Benchmark for C6H8N3O5Re (P-1)

Volume. Calculations give 10.25 Å³/atom with HSE06+D3(BJ), 8.907 Å³/atom with LDA, 10.13 Å³/atom with rVV10, 9.98 Å³/atom with r²SCAN+D3(BJ) and 9.824 Å³/atom with r²SCAN+rVV10. In the lab it is 10.56 Å³/atom (292 K, diffraction).